First-principles data

formula, symmetry, functional, remark, highest-frequency Γ mode without LO–TO splitting [1/cm], measured
SnBiSbS4, R3m, LDA, doubtful: it relaxed to a cell whose proportions differ from the given one's by over 8%; without LO-TO splitting, 322, -
rhombohedral Y2O3, R-3c, PBEsol, without LO-TO splitting, 578, "Y2O3 (Ia-3): highest zone-centre phonon 592 cm⁻¹ (powder, Raman)"